tetragonal As2 Mn5 Pt1 (No. 139)
functional: r²SCAN+rVV10
largest atom-resolved magnetic moment: 3.98 Bohr magnetons
saturation magnetisation μ_0M_s: 0.33 T
abs((N_↑ − N_↓)/(N_↑ + N_↓)) at E_F: 22 %
energy gain of the FM state over the most stable alternative spin configuration: -175 meV per magnetic atom

orthorhombic Cu4 Mg1 Y1 (No. 65)
functional: r2SCAN
incompressibility: 96 GPa

tetragonal Ga1 Li2 Mn1 N4 (100) surface (No. 82), spin polarisation off
functional: r2SCAN
remark: may be polar
surface energy σ: 1.09 J/m2

monoclinic Mg1 O2 V1 (No. 14)
functional: r2SCAN
ΔE_f: -2.45 eV per atom

monoclinic Al1 Ga1 O5 Zr1 (No. 14), spin polarisation off
functional: r²SCAN+U
volume per atom: 10.1 Å³ per atom

tetragonal Cr1 F8 Ti1 (No. 92)
functional: r²SCAN+U+rVV10
D_calc: 3.43 g/cm^3
energy relative to competing phases: 9 meV atom⁻¹

pyrochlore Gd2Zr2O7
functional: r2SCAN
ΔE_f: -3.75 eV per atom

hexagonal B1 Sc1 (No. 187)
functional: r2SCAN
ΔE_f: -0.67 eV per atom

half-Heusler MgNiSb (F-43m)
functional: r2SCAN
D_calc: 6.19 g/cm^3
energy relative to competing phases: -50 meV atom⁻¹
E_coh: 3.41 eV per atom
density of states at the Fermi energy: 0.48 per eV per atom

trigonal Ge1 Si1 (No. 151), spin polarisation off
functional: r2SCAN
D_calc: 3.62 g/cm^3
E_coh: 4.21 eV per atom

rhombohedral Fe6 O12 Te1 (No. 148)
functional: r2SCAN
spin-spiral stabilization energy relative to the most stable collinear configuration: 0.0 meV per magnetic atom
turn angle per unit length of the magnetic spiral: 0 ° per nm
angular deviation δθ from collinearity for the nearest twisted spin pair in the magnetic spiral: 0.00 degrees

tetragonal Ge1 Sn1 Zr1 (No. 141)
functional: r2SCAN
theoretical E_g: 0.00 eV

monoclinic O8 Ta1 V3 (No. 5)
functional: r²SCAN+U
largest atom-resolved magnetic moment: 1.42 Bohr magnetons
saturation magnetisation μ_0M_s: 0.37 T
energy gain of the FM state over the most stable alternative spin configuration: 10 meV per magnetic atom

orthorhombic Ag1 Cr1 Cu1 Fe1 O4 (No. 25)
functional: r²SCAN+U
D_calc: 6.11 g/cm^3

TiRu2O6 (P42/mnm)
functional: r²SCAN+U
ΔE_f: -1.79 eV per atom

monoclinic Ba3 Na2 O8 Pd4 (No. 6)
functional: r2SCAN
D_calc: 5.74 g/cm^3
energy relative to competing phases: 50 meV atom⁻¹
E_coh: 4.38 eV per atom

ScWAs3 (P21/m)
functional: r²SCAN+rVV10
volume per atom: 18.1 Å³ per atom

monoclinic As1 Fe1 O6 Y1 (No. 11)
functional: r²SCAN+U+rVV10
volume per atom: 11.8 Å³ per atom

hexagonal C2 Cr1 Mg2 N2 Th1 (No. 194)
functional: PBEsol
D_calc: 6.55 g/cm^3
energy relative to competing phases: 256 meV atom⁻¹
density of states at the Fermi energy: 0.10 per eV per atom

Ni12AlO26 (R-3)
functional: r2SCAN
ΔE_f: -0.98 eV per atom

hexagonal C3 Mo1 N3 Ti4 V1 (No. 186)
functional: r2SCAN
volume per atom: 9.6 Å³ per atom

LuBi2Pa3O12 (C2/m), (010) surface
functional: r2SCAN
surface energy σ: 0.90 J/m2

monoclinic Co4 Fe3 (No. 12)
functional: r2SCAN
magnetic moment per atom: 2.28 μB per atom

triclinic Se2 Sn1 (No. 1)
functional: the learned potential PET-MAD, at its own relaxed structure and not DFT's
volume V after geometry optimisation with a machine-learned force field: 30.46 Å³ per atom
ML-potential energy of formation for structures optimised with the same potential: -0.296 eV per atom
ML-potential decomposition energy (negative if stable, all structures relaxed with the same potential): 120 meV atom⁻¹
experiment: Se2 Sn1 (P-3m1): volume = 25.64 Å³/atom (diffraction), formation enthalpy = -124.7 kJ/mol (298 K)